Computed values

Cu₂RbCs₃P₂ in Pm | DFT-PBEsol | effective mass of electrons: 0.38 mₑ
ZrAgCu4 in F-43m | DFT (LDA) | DOS within ~0.2 eV of EF: 0.547 states/eV per atom
In₂NaKI₃Br in Pm | DFT-PBEsol | effective mass of electrons: 0.36 mₑ
MgGeP₂O₈ in C2/m, +2% uniaxial strain along [001], other dimensions held | SevenNet-0+D3(BJ) (machine-learned potential) | strain energy per atom: 1.594 meV/atom | uniaxial stress (+ tensile, − compressive): 2.359 GPa
CuSeO3 in P-1 | r2SCAN+D4 (remark: not the ground state) | cell volume per atom: 13.8 Å³ per atom; vs measured: CuSeO3 (P21/c): volume 13.36 Å³/atom (diffraction)
Hg₂CuBS₄ in I4̄, +1.5% uniaxial strain along [100] | DFT-HSE06 | cell volume per atom: 19.4 Å³ per atom
Ag₃LiI₄ in I4̄2m, +3% biaxial strain in the (001) plane | DFT-PBEsol | calculated minimum direct band gap: 1.744 eV
zinc-blende CdSe in F-43m | TASK | calculated band gap: 1.93 eV; vs measured: band gap 1.7 eV (sphalerite, 300 K, direct)
Al₄NP₃ in Amm2 | PBEsol on HSE06 bands + SOC | electron mobility averaged over all directions at 300 K: 625.7 cm²/(V s) | directionally averaged hole mobility at 300 K: 93.41 cm²/(V s)
Ti4Fe in I4/m | r2SCAN-L | cell volume per atom: 15.3 Å³ per atom
SnI₃ in C2/m | SOGGA11-X | calculated minimum direct band gap: 4.126 eV
SnSi11 in Pmm2 | DFT (LDA) | cell volume per atom: 20.7 Å³ per atom
ZnLiKTe₂ in P3m1 | optB86b-vdW | cell volume per atom: 29.2 Å³ per atom
LiO₂Cl in Cmcm, at 2 GPa | rVV10 | lowest q = 0 optical phonon frequency ν_opt (minus sign if imaginary): 55.02 cm-1
In₄ZnMgO₈ in F4̄3m, -0.75% uniaxial strain along [111] | r2SCAN+rVV10 | cell volume per atom: 12.6 Å³ per atom
RhNaTe₂ in R3̄m | DFT-r2SCAN | cell volume per atom: 25.3 Å³ per atom